Calculated properties

* half-Heusler HfPtGe in No. 216: PET-OMat-S (machine-learned potential) bulk modulus K 149 GPa
* GeSi5 in No. 156: DFT-r2SCAN bulk modulus K 94 GPa
* In3NPAs in No. 156: PET-OMAD-S (machine-learned potential) bulk modulus K 71 GPa
* HfSi2C3 in No. 156: PET-MAD-S 1.6 (machine-learned potential) bulk modulus K 183 GPa
* ordered Sn0.5Ge0.25Si0.25O2 in No. 65: MACE-MPA-0+D3(BJ) (machine-learned potential) bulk modulus K 218 GPa
* Bi3Te2Se in P-3m1, on the lattice of Bi3Te2S: PBE+D3(BJ) bulk modulus K 49 GPa
* ordered Hg0.5Zn0.5Se0.5Te0.5 in No. 3: MACE-MPA-0 (machine-learned potential) bulk modulus K 29 GPa
* B20 CoSi in No. 198: DFT-PBEsol bulk modulus K 241 GPa [observed: bulk modulus 207 GPa]
* MgIn2S2Se2 in No. 5: PET-OMat-S (machine-learned potential) bulk modulus K 26 GPa
* Nb3WNi4Si4 in No. 6: MACE-MPA-0 (machine-learned potential) bulk modulus K 216 GPa
* Ba2SnZrO6 in No. 123: PBE+D3(BJ)-ATM bulk modulus K 149 GPa
* Mn2PI in No. 187: PET-OMat-S (machine-learned potential) (remark: not the ground state) bulk modulus K 19 GPa